First-principles data

According to SevenNet-l3i5 (machine-learned potential), Pb$_2$TeSeO$_6$ (Pm) (remark: without LO-TO splitting) has a highest phonon wavenumber at q = 0 (without LO–TO splitting) of 753 cm-1. At the Tersoff (force field) level, zinc blende SiGe (-1.6% isotropic strain within the (110) plane) (remark: without LO-TO splitting) shows a highest phonon wavenumber at q = 0 (without LO–TO splitting) of 464 cm-1. In the lab, Si0.5Ge0.5 (diamond-type random alloy, Fd-3m) shows a highest zone-centre phonon of 490 cm⁻¹ (film, 300 K, Raman scattering). At the Stillinger-Weber (force field) level, ZnHgS$_2$ (P6$_3$mc) (remark: without LO-TO splitting) shows a highest phonon wavenumber at q = 0 (without LO–TO splitting) of 449 cm-1. According to PW91, LiKTe$_2$ (P6$_3$/mmc) (at 3 GPa) (remark: without LO-TO splitting) has a highest phonon wavenumber at q = 0 (without LO–TO splitting) of 205 cm-1. At the PET-OMAD-S (machine-learned potential) level, Pb$_7$SSe$_3$Te$_3$ (Cm) (remark: without LO-TO splitting) shows a highest phonon wavenumber at q = 0 (without LO–TO splitting) of 161 cm-1. At the GGA-PBEsol level, AlIrRuTi (P4mm) (at 6 GPa) (remark: without LO-TO splitting) shows a highest phonon wavenumber at q = 0 (without LO–TO splitting) of 423 cm-1. According to MACE-MPA-0 (machine-learned potential), Ga$_2$InBSb$_4$ (P3m1) (remark: without LO-TO splitting) has a highest phonon wavenumber at q = 0 (without LO–TO splitting) of 460 cm-1. According to GFN1-xTB (tight binding), GaInN$_2$ (P3m1) (remark: without LO-TO splitting) has a highest phonon wavenumber at q = 0 (without LO–TO splitting) of 466 cm-1. According to PET-OMat-S (machine-learned potential), ScAuO$_2$ (R-3m) (remark: without LO-TO splitting) has a highest phonon wavenumber at q = 0 (without LO–TO splitting) of 633 cm-1. According to GGA-PBE, L12 ZnPt$_3$ (Pm-3m) (remark: without LO-TO splitting) has a highest phonon wavenumber at q = 0 (without LO–TO splitting) of 192 cm-1. According to MACE-MPA-0 (machine-learned potential), SnHfPb$_2$O$_6$ (P4/mmm) (remark: without LO-TO splitting) has a highest phonon wavenumber at q = 0 (without LO–TO splitting) of 753 cm-1. According to SevenNet-l3i5+D3(BJ) (machine-learned potential), PtHf$_3$S$_8$ (P2/m) (remark: without LO-TO splitting) has a highest phonon wavenumber at q = 0 (without LO–TO splitting) of 340 cm-1. At the MACE-MPA-0 (machine-learned potential) level, HfSiS (P4/nmm) ((001) biaxial strain, ε$_∥$ = +2%, ε$_⊥$ = 0) (remark: without LO-TO splitting) shows a highest phonon wavenumber at q = 0 (without LO–TO splitting) of 293 cm-1. At the SevenNet-l3i5 (machine-learned potential) level, Co$_8$Sb$_3$As (P4mm) (remark: without LO-TO splitting) shows a highest phonon wavenumber at q = 0 (without LO–TO splitting) of 262 cm-1. At the r²SCAN level, GeSi$_5$ (P3m1) (remark: without LO-TO splitting) shows a highest phonon wavenumber at q = 0 (without LO–TO splitting) of 507 cm-1. According to GFN1-xTB (tight binding), GeC (P63/mmc) (remark: doubtful: it relaxed to a cell whose proportions differ from the given one's by over 8%; without LO-TO splitting) has a highest phonon wavenumber at q = 0 (without LO–TO splitting) of 808 cm-1. At the MACE-MPA-0 (machine-learned potential) level, AuCs$_2$PI$_6$ (P4/mmm) (remark: without LO-TO splitting) shows a highest phonon wavenumber at q = 0 (without LO–TO splitting) of 131 cm-1. At the PET-MAD-S 1.6 (machine-learned potential) level, RuOsAs$_4$ (P2/m) (-0.75% [001] uniaxial strain) (remark: without LO-TO splitting) shows a highest phonon wavenumber at q = 0 (without LO–TO splitting) of 315 cm-1. At the GGA-PBEsol level, Mg3SbBi (P3m1) (-0.8% biaxial strain in the (0001) plane) (remark: without LO-TO splitting) shows a highest phonon wavenumber at q = 0 (without LO–TO splitting) of 243 cm-1. At the MACE-MPA-0 (machine-learned potential) level, MoSi2-type Ni$_2$Ta ((100) biaxial strain, ε$_∥$ = +2.25%, ε$_⊥$ = 0) (remark: without LO-TO splitting) shows a highest phonon wavenumber at q = 0 (without LO–TO splitting) of 202 cm-1. At the GGA-PBE level, a 2D sheet of FeSe (under an in-plane biaxial strain of -1.6%) (remark: doubtful; without LO-TO splitting) shows a highest phonon wavenumber at q = 0 (without LO–TO splitting) of 338 cm-1. According to GGA-PBE, a 2D sheet of BiSbSe$_2$Te (under an in-plane biaxial strain of +1%) (remark: without LO-TO splitting) has a highest phonon wavenumber at q = 0 (without LO–TO splitting) of 175 cm-1. According to PBE+D3(BJ), PtHfSe$_4$ (P2/m) (remark: without LO-TO splitting) has a highest phonon wavenumber at q = 0 (without LO–TO splitting) of 224 cm-1. According to GGA-PBE, ZnSe (P6$_3$mc) (keeping the ZnS lattice) (remark: without LO-TO splitting) has a highest phonon wavenumber at q = 0 (without LO–TO splitting) of 263 cm-1. Experiment gives unstrained ZnSe (zinc blende, F-43m) a highest zone-centre phonon of 205 cm⁻¹ (powder, 300 K, Raman scattering). At the GGA-PBE level, NbN (I4$_1$md) (remark: without LO-TO splitting) shows a highest phonon wavenumber at q = 0 (without LO–TO splitting) of 570 cm-1. According to PET-MAD-S 1.6 (machine-learned potential), InSc$_2$YN$_4$ (P4mm) (-2.25% isotropic strain within the (001) plane) (remark: without LO-TO splitting) has a highest phonon wavenumber at q = 0 (without LO–TO splitting) of 588 cm-1. At the GGA-PBEsol level, a 2D sheet of MoS$_2$ (keeping the MoSe$_2$ lattice) (remark: without LO-TO splitting) shows a highest phonon wavenumber at q = 0 (without LO–TO splitting) of 452 cm-1. At the GGA-PBEsol level, Ca2FeH6 (Fm-3m) (remark: without LO-TO splitting) shows a highest phonon wavenumber at q = 0 (without LO–TO splitting) of 1736 cm-1. At the MACE-MPA-0 (machine-learned potential) level, GeSiO$_4$ (C222$_1$) (+0.5% isotropic strain within the (010) plane) (remark: without LO-TO splitting) shows a highest phonon wavenumber at q = 0 (without LO–TO splitting) of 1066 cm-1. According to PBE+D3(BJ), S (P3$_1$21) (+1.6% isotropic strain within the (11-20) plane) (remark: without LO-TO splitting) has a highest phonon wavenumber at q = 0 (without LO–TO splitting) of 461 cm-1. Measurements on unstrained S (Fddd) find a highest zone-centre phonon of 477 cm⁻¹ (the highest of the modes with A_g symmetry, below 20 K, by vibrational spectroscopy). According to GGA-PBEsol, ZnMg$_3$O$_4$ (Cmmm) ((001) biaxial strain, ε$_∥$ = +2.4%, ε$_⊥$ = 0) (remark: without LO-TO splitting) has a highest phonon wavenumber at q = 0 (without LO–TO splitting) of 523 cm-1. According to PET-OMAD-S (machine-learned potential), hexagonal WC (P-6m2) (keeping the WN lattice) (remark: without LO-TO splitting) has a highest phonon wavenumber at q = 0 (without LO–TO splitting) of 648 cm-1.